DFT results

We ran PET-OMAD-S (machine-learned potential) on Sc4Al3N7 in R3m (remark: without LO-TO splitting) and found that its top optical phonon is 732 cm⁻¹.

When Y2Zn2Cu in C2/m is calculated with PBEsol (remark: without LO-TO splitting), the top optical phonon is 209 cm⁻¹.

When PtCu3 in Pm-3m is calculated with EAM (force field) (remark: without LO-TO splitting), the top optical phonon is 272 cm⁻¹.

We ran PET-OMat-S (machine-learned potential) on Co2Pb3 in P-3m1 (remark: without LO-TO splitting) and found that its top optical phonon is 189 cm⁻¹.

We ran WC on Ti2TaAl in P4/mmm (remark: without LO-TO splitting) and found that its top optical phonon is 301 cm⁻¹.

When LaNiPd3In in R3m is calculated with PBEsol (remark: without LO-TO splitting), the top optical phonon is 267 cm⁻¹.

When a 2D slab of WS2 (+1% biaxial strain in its plane) is calculated with r2SCAN (remark: without LO-TO splitting), the top optical phonon is 432 cm⁻¹.

We ran PET-OMat-S (machine-learned potential) on Pt3C in P6_322 (remark: without LO-TO splitting) and found that its top optical phonon is 483 cm⁻¹.

When Pb3CdS3Se in R3m is calculated with PET-OMAD-S (machine-learned potential) (remark: without LO-TO splitting), the top optical phonon is 231 cm⁻¹.

When Mn2Fe3Ga3 in Pmmm is calculated with MACE-MPA-0 (machine-learned potential) (remark: without LO-TO splitting), the top optical phonon is 221 cm⁻¹.

When Sn2GeSi in R3m is calculated with PET-MAD-S 1.6 (machine-learned potential) (remark: without LO-TO splitting), the top optical phonon is 362 cm⁻¹.

When ScPtAuCu in Pmmm is calculated with PET-OMat-S (machine-learned potential) (remark: without LO-TO splitting), the top optical phonon is 211 cm⁻¹.

We ran PET-OMAD-S (machine-learned potential) on Zr4B3C in Pm-3m (remark: without LO-TO splitting) and found that its top optical phonon is 553 cm⁻¹.

When Sc2Ti2BiSb in I4mm is calculated with HSE06 (remark: without LO-TO splitting), the top optical phonon is 265 cm⁻¹.

We ran PET-OMat-S (machine-learned potential) on Ge2SnSSe2 in Imm2 (remark: without LO-TO splitting) and found that its top optical phonon is 212 cm⁻¹.

We ran PBEsol on Ta2HfGe3C6 in P3m1 (remark: without LO-TO splitting) and found that its top optical phonon is 691 cm⁻¹.

When AlSb in Cmcm is calculated with SG4 (remark: without LO-TO splitting), the top optical phonon is 249 cm⁻¹. In the lab, AlSb (F-43m) shows a highest zone-centre phonon of 319 cm⁻¹ (infrared reststrahlen reflectivity).

When RbHg4P3 in R-3m is calculated with MACE-MPA-0 (machine-learned potential) (remark: without LO-TO splitting), the top optical phonon is 227 cm⁻¹.

When MnFe3Pt12 in Im-3m is calculated with PBEsol (remark: not the ground state; without LO-TO splitting), the top optical phonon is 209 cm⁻¹.

When Ni5ZnAl2 in Cmmm is calculated with PET-OMat-S (machine-learned potential) (remark: without LO-TO splitting), the top optical phonon is 328 cm⁻¹.

We ran PBEsol on Y3BiO6 in R-3 (remark: without LO-TO splitting) and found that its top optical phonon is 566 cm⁻¹.

We ran PBEsol on Ag15P4S16Cl3 in I-43d (+3% biaxial strain in the (110) plane, other dimensions held) (remark: without LO-TO splitting) and found that its top optical phonon is 509 cm⁻¹.

We ran PBEsol on CrNi3As2 in Ibam (remark: without LO-TO splitting) and found that its top optical phonon is 318 cm⁻¹.

We ran MACE-MPA-0 (machine-learned potential) on Sc2AsSb in R-3m (remark: without LO-TO splitting) and found that its top optical phonon is 241 cm⁻¹.